Crystal	Space group	System	Functional	Remark	Incompressibility [GPa]	experiment
Al4 Ni1 Pt2	R-3m	-	r2SCAN	-	167	-
CuAlS2	Pmn21	-	PBEsol	-	83	CuAlS2 (chalcopyrite, I-42d): bulk modulus 94 GPa
Bi4 S1 Sc5	I4/mmm	lattice fixed to that of Sc5Sb4S	PBEsol	-	87	-
Al1 Si1 Y2	Amm2	-	MACE-MPA-0 (machine-learned potential)	-	69	-
L12 HfPt3	-	-	r2SCAN	-	251	-
Ge2 In2 La2 O1	I4/mmm	lattice fixed to that of La2Y2Ge2O	SevenNet-0 (machine-learned potential)	-	50	-
TaW6Nb	P4/mmm	-	HSE06	-	297	-
GaBr2	P-3m1	-	rev-vdW-DF2	-	22	-
Mo3 Nb2 Ta1	I4/mmm	ordered I4/mmm structure with 67% unlike-atom pairs	PET-OMat-S (machine-learned potential)	-	215	-
Cr1 Ru3	Pm-3m	lattice fixed to that of CrCo3	PBEsol	-	887	-
Fe4 Ir1 Ti5	P4/mmm	-	PBEsol	-	214	-
zinc metastannate	R32	-	SevenNet-l3i5 (machine-learned potential)	-	151	-
C3 Nb1 Ta3 W2	P3m1	ordered P3m1 structure with 12% unlike-atom pairs	PBEsol	-	284	-
Lu1 Se2	C2/m	-	PBEsol	-	41	-
Ge2 Hf1 O8 Zr1	Cm	-	SevenNet-0 (machine-learned potential)	-	135	-
Ba2 O5 Zr2	P4/mmm	-	SevenNet-0 (machine-learned potential)	-	115	-
Ba1 Ca3 O4	Pm-3m	lattice fixed to that of SrCa3O4	HSE06	doubtful: two programs disagree under PBEsol	142	-
S2 Sb2 Se1	R3m	-	PET-OMAD-S+D3(BJ) (machine-learned potential)	-	47	-
B4 magnesium sulphide	-	-	r2SCAN	-	61	MgS (Fm-3m): bulk modulus 78.9 GPa (powder, high-pressure equation of state)
Cs1 Cu1 Se1	P63/mmc	lattice fixed to that of TlCuSe	PBEsol	-	84	-
Bi1 Ga1 Ir2 Nb2	I-42d	lattice fixed to that of Nb2Co2GaBi	HSE12s	-	358	-
Co1 Ni3 Pt3	Imm2	-	EAM (force field)	-	204	-
Al2Mo2AgCu3	P4mm	-	PET-OMat-S (machine-learned potential)	-	151	-
Co1 Ga1 Os1 Zr1	F-43m	lattice fixed to that of ZrFeCoGa	PBEsol	-	317	-
Au2 Ba1	P6/mmm	-	PBEsol	-	53	-
Cl1 H2 La1	R-3m	-	PET-OMAD-S+D3(BJ) (machine-learned potential)	-	47	-
Al2 Cd3 O6	R3m	-	PBEsol	-	140	-
Pd1 Se2 Zr6	P-62m	-	PBEsol	-	132	-
C2 V3	Cmcm	-	r2SCAN	-	287	-
Cu1 Ni2 Pt1 Ru4	P4mm	-	PBEsol	-	280	-
Lu2ZrTaN4	P2/m	-	SevenNet-0 (machine-learned potential)	-	224	-
Co3 Mn3 Ni2 Pt2	P4mm	-	PET-OMat-S (machine-learned potential)	-	180	-